DFT-PBEsol gives Nb$_{2}$TiMoS$_{8}$ in Cm a volume per atom of 21.0 Å³ per atom.
PET-MAD-S 1.6 (machine-learned potential) gives SiO2 in Ima2 (+0.8% biaxial strain in the (001) plane) a volume per atom of 18.1 Å³ per atom. When unstrained SiO2 (P3221) is measured, the volume is 12.54 Å³/atom (diffraction).
DFT (LDA) predicts that Hf$_{5}$CN$_{4}$ in R-3m (+1.5% isotropic strain within the (0001) plane) has a relative change in the (0001) interplanar spacing of -1.144 %.
GFN1-xTB (tight binding) gives WMoS3Se in Cm (-3% biaxial strain in the (100) plane) (remark: doubtful: it relaxed to a cell whose proportions differ from the given one's by over 8%) a volume per atom of 16.7 Å³ per atom.